Crystal & Space group & System & observed & Theory & Result \\
\hline
K2ReBr2Cl4 & I4/mmm & transition: Néel & - & r2SCAN linear response, mean field & mean-field Néel temperature by linear response 42 K \\
HfBeN$_{2}$ & #122 & - & - & r2SCAN+rVV10 & volume 9.9 Å³/atom \\
CaPd3Al2 & Imma & no spin & - & r2SCAN & energy of formation -0.89 eV/atom \\
NaLi2Cd3P3 & I-4m2 & - & - & r2SCAN & computed band gap 0.87 eV \\
SrLiSF & #129 & - & - & HSEsol & computed least direct gap 4.60 eV; density 3.57 g/cm³; energy above competing phases 40 meV/atom \\
tin(II) bromide (SnBr$_{2}$) & #62 & - & band gap 3.4 eV (powder, 300 K, diffuse reflectance) & r2SCAN+rVV10 & computed band gap 2.73 eV \\
Li5ReN4 & Pmmn & - & - & PBE & energy of formation -0.68 eV/atom \\
BiTlO$_{2}$ & #11 & - & - & r2SCAN & net moment 0.00 μB/atom \\
Fe4O5F & P1 & - & - & r2SCAN+U & density 5.08 g/cm³; energy above competing phases 42 meV/atom \\
ordered Cd$_{0.5}$Zn$_{0.5}$I$_{2}$ & #6 & - & - & HSE06 & computed band gap 1.57 eV \\
NbCuS$_{3}$ & #62 & start: r²SCAN & - & GW (G₀W₀@r2SCAN) & computed band gap 0.67 eV \\
manganese(III) chloride (MnCl$_{3}$) & #70 & - & - & r2SCAN & density 2.77 g/cm³; energy above competing phases -55 meV/atom; cohesive energy 3.13 eV/atom \\